Calculated properties

Experiment gives Ga0.5In0.5P (alloy, F-43m) a band gap of 1.9 eV (298 K, direct, random alloy (disordered Ga/In)). Experiment gives InGaP2 (alloy, F-43m) a band gap of 1.9 eV (295 K). CuAu-ordered InGaP2 (space group P-4m2) was studied in GW (G₀W₀@r2SCAN), where its theoretical least direct gap equals 1.84 eV, its quasiparticle weight at valence top equals 0.77, its quasiparticle weight at conduction bottom equals 0.79, its theoretical band gap with spin-orbit coupling equals 1.81 eV and its theoretical least direct gap with spin-orbit coupling equals 1.81 eV.
EuPd$_{3}$S$_{4}$ (space group Pm$\bar{3}$n) was studied in r²SCAN, where its unscreened plasma energy of free electrons equals 2.11 eV, its lowest plasmon equals 19.14 eV, its sunlight absorbed by an opaque piece equals 60 %, its daylight through a 10 nm film equals 32 % and its mean interband ε2 from 800 to 2500 nm equals 8.8.
Cu$_{2}$HgO (space group I4$_{1}$/amd) was studied in r²SCAN, where its mean Bader charge (Cu) equals 0.63 e, its mean Bader charge (Hg) equals -0.11 e and its mean Bader charge (O) equals -1.14 e.
Cs$_{2}$Sn$_{3}$Sb$_{2}$S$_{10}$ (space group P2$_{1}$/c) was studied in r2SCAN+rVV10, where its mean electron effective mass equals 1.40 m_e.
LaPdSb$_{2}$ (space group P4/nmm) was studied in r2SCAN+rVV10, where its bulk modulus equals 72 GPa.
La$_{5}$SbS$_{4}$ (space group I4/mmm) was studied in r2SCAN+rVV10, where its formation energy equals -2.21 eV/atom.
Within HSE06, Rb2Ag2PaTe4 (space group C2/m) is found to have a theoretical band gap of 1.31 eV.
Within r²SCAN, Cr$_{2}$Ru$_{5}$SiB$_{2}$ (space group P4/mbm) is found to have a volume of 11.9 Å³/atom.
Within r²SCAN, silver metavanadate (AgVO$_{3}$) (space group P2$_{1}$/m) is found to have a mean Bader charge (Ag) of 0.82 e, a mean Bader charge (V) of 2.27 e and a mean Bader charge (O) of -1.03 e.
Within r²SCAN, SrCaCuGe2Si (space group Fmmm) is found to have a volume of 22.2 Å³/atom.
Within r²SCAN, Rb$_{4}$H$_{4}$Te$_{2}$O$_{10}$·10H$_{2}$O (space group P$\bar{1}$) is found to have an elastic constant (C45) of 0.3 GPa, an elastic constant (C46) of -0.5 GPa and an elastic constant (C56) of -0.5 GPa.
BaSn$_{2}$O$_{3}$ (space group Cmcm) was studied in r2SCAN shifted to the HSE06 gap, where its refractive index at long wavelengths equals 2.31, its electronic permittivity equals 5.35, its refractive index at 589 nm equals 2.51, its birefringence at long wavelengths equals 0.259, its birefringence at 589 nm equals 0.280 and its onset of direct absorption at 1 per μm equals 1.53 eV.
Within r²SCAN, Ba$_{2}$Cu$_{3}$Zn (space group Fmmm) is found to have a unscreened plasma energy of free electrons of 4.13 eV, a least unscreened plasma energy over polarisations of 3.31 eV, a lowest plasmon of 6.50 eV, a plasmonic quality −ε1/ε2 at 633 nm of 0.68, a sunlight absorbed by an opaque piece of 39 % and a daylight through a 10 nm film of 39 %.
BaRhAg$_{2}$In$_{4}$ (space group R$\bar{3}$m) was studied in r²SCAN, where its interband ε2 (3 eV) equals 12 and its interband ε2 (5 eV) equals 5.9.
Cs$_{4}$CaMg$_{3}$F$_{12}$ (space group R$\bar{3}$m) was studied in r²SCAN, where its gap slope with pressure equals 152 meV/GPa, its theoretical gap slope with log volume equals -7.67 eV, its theoretical least direct gap slope with log volume equals -7.93 eV and its hydrostatic bulk modulus equals 50.4 GPa.
Within r2SCAN+U, HgV$_{2}$(P$_{2}$O$_{7}$)$_{2}$ (space group P$\bar{1}$) is found to have a mean Bader charge (Hg) of 1.21 e, a mean Bader charge (V) of 2.08 e, a mean Bader charge (P) of 3.89 e and a mean Bader charge (O) of -1.49 e.
Within r²SCAN, CsBiTeO$_{6}$ (space group P312) is found to have a hole mass (in the ab plane) of 7.0 m_e and a hole mass (along c) of 12 m_e.
V$_{2}$Fe$_{3}$Si (space group P6$_{3}$/mmc) was studied in r²SCAN (remark: metallic, and in good metals electrons carry most of the heat), where its bulk over shear modulus equals 1.40, its longitudinal sound speed equals 6.69 km/s, its transverse sound speed equals 4.05 km/s, its mean sound speed equals 4.47 km/s, its Debye temperature equals 580 K and its minimum lattice thermal conductivity equals 1.6 W/(m K).
BaAs2 (space group Pc) was studied in r2SCAN+rVV10, where its electron mass (at 8° from c) equals 0.54 m_e, its electron mass (along b) equals 0.71 m_e and its electron mass (at 8° from the normal to the bc plane) equals 1.3 m_e.
SmCoAsO (space group P4/nmm) was studied in r²SCAN, where its absorption of a small sphere in water (400 to 700 nm) equals 20 μm²/μm³ and its absorption of a small sphere in water (700 to 1350 nm) equals 6.8 μm²/μm³.
Within r2SCAN+rVV10, La4NSe2S (space group P2/m) is found to have a mean Bader basin volume (La) of 22.5 Å³, a mean Bader basin volume (N) of 18.4 Å³, a mean Bader basin volume (Se) of 32.0 Å³ and a mean Bader basin volume (S) of 26.6 Å³.
Na$_{2}$(BrO$_{3}$)(ClO$_{3}$) (space group P2$_{1}$) was studied in HSE06, where its theoretical least direct gap equals 6.54 eV and its theoretical band gap with spin-orbit coupling equals 6.46 eV.
Within r²SCAN, NbAuGa$_{2}$ (space group P4/mmm) is found to have a unscreened plasma energy of free electrons of 4.92 eV, a least unscreened plasma energy over polarisations of 4.79 eV, a lowest plasmon of 15.46 eV, a sunlight absorbed by an opaque piece of 49 %, a daylight through a 10 nm film of 25 % and a width of hyperbolic range of 0.00 eV.
Within HSE06, SrHClF$_{2}$ (space group P2$_{1}$/m) is found to have a theoretical least direct gap of 7.05 eV and a theoretical band gap with spin-orbit coupling of 7.01 eV.